Calculated properties

4H-Au in P63/mmc, started as P63/mmc / DFT-r2SCAN / density of states within about 0.2 eV of the Fermi level 0.274 states/eV per atom / Drude plasma energy (mean over directions) 8.996 eV / Drude plasma energy (in the basal plane) 9.067 eV / Drude plasma energy (along c) 8.854 eV / resistivity times mean free path, ρλ (mean over directions) 8.580 10⁻¹⁶ Ω m² / resistivity times mean free path, ρλ (in the basal plane) 8.378 10⁻¹⁶ Ω m² [observed: Au (Fm-3m): plasma energy 8.7 eV, plasma energy 9.03 eV (Drude fit by eye to infrared optical constants); Au (phase not stated): plasma energy 9.03 eV (Drude parameter)]